Computed values

Within PBE0@PBE, the β-Ge3N4 (0001) surface (space group #176) (thickness t = 7.7 Å) is found to have an ionization potential of 7.13 eV.
monoclinic PdSeO3 (space group #11) was studied in HSE06@PBE, where its theoretical band gap equals 2.55 eV. Measurements on PdSeO3 (P21/m) find an optical gap of 2.71 eV (nanostructure, 2 layers, UV-vis absorption).
Within SevenNet-l3i5 (machine-learned potential), the (110) surface of Li2PtSb (space group F-43m) (9.0 Å film) is found to have a surface energy of 0.48 J/m².
The (100) surface of matlockite-type BaFI (space group P4/nmm) (11.5 Å film) was studied in DFT (PBEsol), where its theoretical smallest direct gap equals 3.661 eV.
Within DFT (PBE), monoclinic Ga2ScAlO6 (space group #8) is found to have a formation energy of -2.54 eV per atom.
Within rigid-ion Morse (force field), monoclinic GeSi2O6 (space group #5) is found to have a volume of 13.7 Å³ per atom.
Within DFT (PBE), a neutral vacancy on the oxygen sublattice (next to 1 Ir and 2 Ti) in orthorhombic TiIrO4 (space group #65) (cell size N_atoms = 24) is found to have a density of states within about 0.4 eV of the Fermi level of 0.433 states/eV per atom.
Within PET-OMat-S (machine-learned potential), tetragonal BaFe2As2 is found to have a formation energy of -0.53 eV per atom.
Within PBE+D3(BJ), a two-dimensional structure of 2H-SnS2 (space group #164) (1-layer-thick film) is found to have a cleavage energy of 0.32 J/m².
Within DFT (PBEsol), the tetragonal Sr2ZrTiO6 (100) surface (space group #87) (thickness t = 11.2 Å) is found to have an ionization potential of 6.18 eV.
Within DFT (PBE), a neutral vacancy on the barium sublattice in tetragonal Ba2AlTaO6 (space group #123) (cell size N_atoms = 40) is found to have a mean outward shift of the defect site's first shell of neighbours of 0.028 Å and a largest shift of a host atom of 0.120 Å.
Within DFT (PBE), Hf2ZrTiO8 (space group P2) is found to have a formation energy of -3.40 eV per atom.
Within DFT (PBE), the FeB-type YPt (010) surface (thickness t = 6.7 Å) is found to have a work function of 3.68 eV.
A neutral Al vacancy (site 1 of 8) in Ti3MoAl8 (space group Imm2) (24-atom cell) was studied in r2SCAN meta-GGA, where its mean outward shift of the defect site's first shell of neighbours equals -0.045 Å and its largest shift of a host atom equals 0.090 Å.
Within DFT (PBEsol), a neutral vacancy on the sulfur sublattice (site 1 of 4) in a sheet of Mo3S4Te2 (27-atom cell, μi = μi(pure element)) is found to have a formation energy of 2.85 eV.
Within r²SCAN+D3(BJ), a neutral Te vacancy in trigonal Te (space group P3121) (27-atom cell) is found to have a theoretical gap between filled and empty levels of 0.000 eV.